| formula | symmetry | system | method | cell volume per atom [Å3/atom] | experiment |
|---|---|---|---|---|---|
| BaZnO$_2$ | Cmcm, No. 63 | under biaxial strain of -0.5% in the (001) plane | DFT-HSE06 | 15.5 | unstrained BaZnO2 (P3121): volume 16.84 Å³/atom (diffraction) |